Calculated properties

CdHg2Se3 (P3m1); Stillinger-Weber (force field); Hill-averaged shear modulus GH: 22.50 GPa; aggregate Young's modulus Y (VRH): 59.03 GPa; single-crystal elastic constant C11: 85.13 GPa; single-crystal elastic constant C12: 37.19 GPa; single-crystal elastic constant C13: 34.50 GPa; single-crystal elastic constant C33: 87.90 GPa
K₆CO (#187); MACE-MPA-0 (machine-learned potential); formation energy from the elements: 0.32 eV per atom
SbAlSe₂Te, ultrathin sheet; HSE06; calculated band gap Eg: 1.12 eV
VTaF (#8); LDA; a: 4.373 Å; unit-cell edge length b: 3.059 Å; unit cell dimension c: 5.823 Å; ρ: 10.76 g/cm^3; mean distance to the closest neighbouring atom: 2.113 Å; β angle of the conventional unit cell: 96.17 °
Co₃Zr₂Ba₂O₈ (#139); PET-OMat-S (machine-learned potential); volume per atom: 14.8 Å^3/atom
CaNdV2O5 (P4/mmm); PBEsol; largest single-site spin moment (m_max): 2.978 Bohr magnetons
ordered Cd₀.₅Zn₀.₅S (#115); rev-vdW-DF2 (remark: without LO-TO splitting); highest phonon wavenumber at q = 0 (without LO–TO splitting): 297 cm-1
Al₂Ga₄SbPAs₄ (#5), +1% biaxial strain in the (001) plane; PBEsol; me*: 0.05 m_e
GaCuSe₂ (#31); LDA; ρ: 5.714 g/cm^3; mean distance to the closest neighbouring atom: 2.350 Å; vs experiment: GaCuSe2 (chalcopyrite, I-42d): density 5.56 g/cm³
fluorite-type ScH₂ (#225); PET-OMAD-S (machine-learned potential); volume per atom: 8.8 Å^3/atom; vs experiment: volume 9.12 Å³/atom (diffraction)
Nb₂MgO₆ (#136), -1% biaxial strain in the (001) plane; PBEsol; hole eff. mass (directional harmonic avg.): 1.831 m_e; E(ε) − E(0): 2.468 meV atom⁻¹; direction-averaged in-plane stress σip (positive for tension): -3.167 GPa
Au3In2Bi (C2/m); WC; volume per atom: 21.9 Å^3/atom
RhPdCoFe (#47), on the lattice of FeCoPdNi; PBE; net spin moment: 1.22 μ_B/atom
PbNaI₃ (#221); HSEsol; calculated band gap Eg: 1.88 eV
TiTa₇C₈ (#47), +1.6% biaxial strain in the (001) plane; PBE; volume per atom: 11.4 Å^3/atom
CuPt-ordered InP₀.₅As₀.₅; r²SCAN; volume per atom: 27.1 Å^3/atom
H₂MnO₂ (#12), +2% uniaxial strain along [100]; rev-vdW-DF2; a: 5.836 Å; unit-cell edge length b: 3.294 Å; unit cell dimension c: 4.602 Å; ρ: 3.339 g/cm^3; mean distance to the closest neighbouring atom: 1.222 Å; d_min(H–first shell): 0.980 Å; vs experiment: unstrained H2MnO2 (P-3m1): density 3.258 g/cm³
Al₂Ti₅C₃ MAX phase, +1% biaxial strain in the (0001) plane; LDA; a: 3.053 Å; unit cell dimension c: 47.50 Å; ρ: 4.278 g/cm^3; mean distance to the closest neighbouring atom: 2.233 Å; d_min(C–first shell): 2.051 Å; distance from carbon to the furthest atom in its first coordination sphere: 2.171 Å; vs experiment: unstrained Al2Ti5C3 (R-3m): a = 3.064, c = 48.23 Å (powder, X-ray diffraction)
Zr₂ScKO₆ (#38), at 8 GPa; PBEsol; distance from potassium to the furthest atom in its first coordination sphere: 3.568 Å; volumetric strain: -5.265 %
CuPt-ordered In₀.₅Ga₀.₅Sb (#160); PBE; formation energy from the elements: -0.12 eV per atom
CrZnCoO₄ (#74); r²SCAN; net spin moment: 0.00 μ_B/atom
Co₃FeS₈ (#148), +1% biaxial strain in the (0001) plane; HSEsol; net spin moment: 0.25 μ_B/atom
RuZrSr₂O₆ (#87), -1.5% biaxial strain in the (001) plane; PBEsol; volume per atom: 12.6 Å^3/atom
B₆N₅P (#8), +2% biaxial strain in the (010) plane, other dimensions held; HSE06@PBE; calculated band gap Eg: 2.23 eV
TaHf₂C₃ (#139); PBE; compression modulus: 268 GPa
InZnPt₆ (#123); MACE-MPA-0 (machine-learned potential); wavenumber of the lowest-lying optical phonon at the Brillouin zone centre (negative if imaginary): 57.24 cm-1
Zn2SeTe (P3m1), -2% biaxial strain in the (10-10) plane; PBE; hole eff. mass (directional harmonic avg.): 0.210 m_e; E(ε) − E(0): 6.540 meV atom⁻¹; direction-averaged in-plane stress σip (positive for tension): -1.927 GPa
ordered Sn₁.₅Si₁.₅N₄ (#6), +2.4% biaxial strain in the (010) plane, other dimensions held; LDA (remark: doubtful); hole eff. mass (directional harmonic avg.): 2.013 m_e
Na2CdSe2O6 (R-3m); PW91; hole eff. mass (directional harmonic avg.): 4.227 m_e
NaCl-type SrTe, +1% uniaxial strain along [111]; CHGNet 0.3.0 (machine-learned potential); volume per atom: 37.8 Å^3/atom
ZrSiCSn (#156); PBE (remark: doubtful: the cell's symmetry or starting geometry may have kept it from a lower structure); ρ: 5.371 g/cm^3; mean distance to the closest neighbouring atom: 2.146 Å; a: 3.365 Å; unit cell dimension c: 7.882 Å; mean Zr-site bond distance (CN = 3): 2.828 Å
Pb₂CO₃Br₂ (#127), at 7.5 GPa; HSE06@PBE; calculated min. direct gap: 3.633 eV